Simulation summary

r²SCAN predicts that SnO2 (P42/nmc) (remark: doubtful: the cell is unstable against strain in DFT) has an elastic constant C11 of 286.3 GPa, an elastic constant C12 of 271.2 GPa, an elastic constant C13 of 72.01 GPa, an elastic constant C33 of 199.9 GPa and an elastic constant C44 of -28.01 GPa.
PBEsol predicts that Ag (remark: doubtful) has an elastic constant C11 of 144.2 GPa, a Poisson's ratio (Voigt–Reuss–Hill average) of 0.366 and an aggregate compressional wave velocity VP of 3.933 km s⁻¹. Measurements on it find a C11 of 129.8 GPa (fcc, single crystal, 100 K), a Poisson's ratio of 0.37 (polycrystal, 295 K) and a longitudinal speed of sound of 3650 m/s, or 3.65 km/s (298 K).